Computed values

| Crystal | Space group | measured | Method | Calculated VBM–CBM gap [eV] |
|---|---|---|---|---|
| LuIr₃Ga₂ | No. 191 | - | PBEsol | 0.0 |
| CaZrO₃ | No. 148 | - | DD-RSH-CAM with spin-orbit coupling | 8.1 |
| Ca2MgP2 | Cmc21 | - | r²SCAN | 1.8 |
| MgTa₄N₃ | No. 194 | - | r²SCAN | 0.0 |
| CdIn₃GeN₅ | No. 4 | - | r²SCAN | 0.5 |
| ordered In₀.₈Ga₀.₂N | No. 36 | In0.8Ga0.2N (alloy, P63mc): band gap 0.98 eV (film, 10 K, photoluminescence) | HSE06 | 1.1 |
| Ca₂PbTiO₆ | No. 31 | - | PBEsol | 2.0 |
| LuBO3 | P63/m | - | DD-RSH-CAM with spin-orbit coupling | 8.0 |
| ZrGe₃ | No. 63 | - | r²SCAN | 0.0 |
| Ni₃CuBe₂Zn | No. 107 | - | r²SCAN | 0.0 |
| NiZnAl2 | Pnma | - | r²SCAN | 0.0 |
| beta-cristobalite SiO₂ | No. 227 | SiO2 (amorphous, fused silica): band gap 9.0 eV (298 K) | DD-r2SCANH | 10.5 |
| La₂Zr₂Cu₂O | No. 139 | - | r²SCAN | 0.0 |
| MgZr₃N | No. 63 | - | r²SCAN | 0.0 |
| Cs₃ScNb₂O₈ | No. 164 | - | G0W0 with spin-orbit coupling | 6.7 |
| CaCo2O4 | P21/m | - | HSE06 | 4.1 |